compound	space group	system	functional	remark	result	experimental value
CdCl2	R-3m	-1.5% biaxial strain in the (0001) plane	r2SCAN meta-GGA	-	theoretical VBM–CBM gap 4.21 eV	unstrained CdCl2 (R-3m): band gap 6.4 eV (single crystal, near-normal-incidence reflectance)
Ni-Au-Al compound NiAuAl	No. 119	on the lattice of NiCuAl	DFT (PBE)	-	theoretical VBM–CBM gap 0.00 eV	-
Zr3Al3C5	P63/mmc	at 3 GPa	r2SCAN meta-GGA	-	volume change -1.405 %	-
Hg-In compound HgIn₅	No. 187	-	r2SCAN meta-GGA	-	theoretical density 8.177 g/cm^3; mean nearest-neighbor separation 3.317 angstrom; a 3.325 angstrom; unit-cell parameter c 16.43 angstrom; mean bond length between the In site and its 12 nearest neighbours 3.338 angstrom	-
B11 TiAg	-	-	r2SCAN meta-GGA	doubtful	mean Fermi speed 4.159 10⁵ m/s	-
In₂BiBr (indium bismuth bromide)	No. 187	-	MS2	doubtful: it includes the strain energy of another functional's geometry	enthalpy of formation -0.15 eV/atom	-
MnZn13	C2/m	-	LDA (VWN)	-	magnetic moment per atom 0.07 μ_B/atom	-
NbPt₂Te₆ (niobium platinum telluride)	No. 12	-	vdW-DF-cx	-	volume per atom 26.3 Å^3/atom	-
BaTiO3	Amm2	+2.4% biaxial strain in the (001) plane	HSEsol	-	theoretical VBM–CBM gap 3.51 eV	BaTiO3 (P4mm): band gap 3.3 eV (n-type)
ordered In₀.₅Ga₀.₅P₀.₇₅As₀.₂₅	No. 160	-3% uniaxial strain along [0001]	r2SCAN meta-GGA	-	a 4.074 angstrom; unit-cell parameter c 38.73 angstrom; theoretical density 4.804 g/cm^3; mean nearest-neighbor separation 2.415 angstrom; minimum distance from In to its nearest neighbors 2.502 angstrom; maximum distance from In to its first-shell neighbors 2.578 angstrom	-
Na3AsSe3	P213	+2.4% biaxial strain in the (001) plane	HSE03	-	theoretical VBM–CBM gap 2.66 eV	-
bismuth monotelluride	No. 164	-1% biaxial strain in the (0001) plane	PET-OMat-S+D3(BJ) (machine-learned potential)	-	volume per atom 33.6 Å^3/atom	unstrained BiTe (P-3m1): volume 33.89 Å³/atom (diffraction)
ordered VSSe₀.₅Te₀.₅	No. 156	-	DFT (PBE)	-	magnetic moment per atom 0.28 μ_B/atom	-
LiTiC2O6	R32	-	PET-OMat-S (machine-learned potential)	without LO-TO splitting	ω_max(Γ) 1374 1/cm	-
ordered In₀.₅Al₀.₅Sb	No. 156	-	r2SCAN meta-GGA	-	a 4.487 angstrom; unit-cell parameter c 7.402 angstrom; theoretical density 4.958 g/cm^3; mean nearest-neighbor separation 2.719 angstrom; minimum distance from In to its nearest neighbors 2.794 angstrom; maximum distance from In to its first-shell neighbors 2.839 angstrom	-
MgV₂O₄ (magnesium vanadium oxide)	No. 141	+0.5% biaxial strain in the (001) plane	DFT (PBEsol)	-	strain perpendicular to the (001) plane -0.634 %	-